First-principles data

crystal  symmetry  measured  functional  result
c-In$_{2}$O$_{3}$  -  volume 12.94 Å³/atom (diffraction)  HSE06  average volume per atom 13 Å3/atom
Cu$_{2}$Sc$_{2}$O$_{5}$ (copper scandium oxide)  No. 33  -  r2SCAN  magnetic moment 0.0 μ_B/atom
Gd$_{3}$NSe$_{3}$  No. 62  -  r2SCAN+rVV10  rigidity modulus 34 GPa; Young's modulus of elasticity 87 GPa
CuRuO$_{2}$ (copper ruthenium oxide)  No. 166  -  LDA  magnetic moment 0.0 μ_B/atom